DFT results

[LDA] SnS2 in Fd-3m, +2% uniaxial deformation along [110]: calculated bandgap energy = 0.92 eV [lab value: unstrained SnS2 (P-3m1): band gap = 2.17 eV]
[PBE] PbSnS2 in R-3m, +1.5% biaxial strain in the (11-20) plane: calculated bandgap energy = 0.00 eV [lab value: unstrained PbSnS2 (Pnma): optical gap = 1.05 eV]
[PBE] WNi2Al in Fm-3m: calculated bandgap energy = 0.00 eV
[PBEsol] Na3YBr6 in Fm-3m: calculated bandgap energy = 3.10 eV
[HSE06@PBE] Cs2Se in Pnma: calculated bandgap energy = 2.67 eV
[TPSS] WSTe in P-6m2, +2.4% biaxial strain parallel to (0001): calculated bandgap energy = 0.00 eV
[HSE06] tausonite (SrTiO3): calculated bandgap energy = 3.19 eV [lab value: band gap = 3.2 eV (cubic perovskite)]
[HSE06] HfZrN2 in P4/mmm: calculated bandgap energy = 0.00 eV
[PBE] scheelite-type HfSiO4 in I41/a: calculated bandgap energy = 4.85 eV [lab value: HfSiO4 (amorphous): band gap = 6.0 eV]
[HSEsol] HfZrTi2Se8 in Pmm2, shear strain of +1.8% between the [100] and [010] directions: calculated bandgap energy = 0.47 eV
[PBEsol] MgZnO2 in P3m1, -3.6% biaxial strain in the (0001) plane: calculated bandgap energy = 1.23 eV [lab value: MgZnO2 (alloy, P63mc): band gap = 4.5 eV (film)]
[HSE06@PBE] PbSrHf2O6 in P4mm: calculated bandgap energy = 4.49 eV